Calculated properties

- Hf2Ga (I4/mcm): DFT-PBEsol density of states within about 0.2 eV of the Fermi level 0.907 states/eV per atom, shear modulus (Hill average) 67.95 GPa, Young's modulus (Hill average) 173.2 GPa, elastic constant C11 190.2 GPa, elastic constant C12 95.18 GPa, elastic constant C13 93.61 GPa
- rock-salt TiC (Fm-3m), -0.5% uniaxial strain along [111]: DFT-PBE computed band gap 0.00 eV
- shandite Ni3Sn2S2, uniaxial strain ε = -1.2% along [0001]: DFT-PBEsol lattice constant a 5.447 Å, lattice constant c 12.87 Å, density 7.193 g/cm³, mean distance to the nearest neighbour 2.310 Å, shortest distance from Sn to its first shell of neighbours 2.660 Å, longest distance from Sn to its first shell of neighbours 2.814 Å [measured: unstrained Ni3Sn2S2 (R-3m): a = 5.461, c = 13.188 Å; unstrained Ni3Sn2S2 (rhombohedral, R-3m): density 6.97 g/cm³ (calculated from X-ray cell)]
- Mo (Im-3m): revPBE volume 15.9 Å³ per atom [measured: volume 15.59 Å³/atom (diffraction)]
- indium nitride (InN), at 6 GPa: DFT-PBEsol computed band gap 0.00 eV [measured: InN (wurtzite, P63mc) at ambient pressure: band gap 0.7 eV (298 K, approximate)]
- half-Heusler LiZnP, at 12 GPa: DFT-PBEsol Poisson's ratio (Hill average) 0.257, longitudinal speed of sound in a polycrystal 7.001 km/s, transverse speed of sound in a polycrystal 4.002 km/s, elastic Debye temperature 557.7 K
- YNiSb (F-43m), +3% uniaxial strain along [001]: PET-OMat-S (machine-learned potential) energy relative to the unstrained cell 9.632 meV/atom, uniaxial stress, positive in tension 4.594 GPa
- SnGeO4 (Cmmm): DFT-HSE06 computed band gap 2.84 eV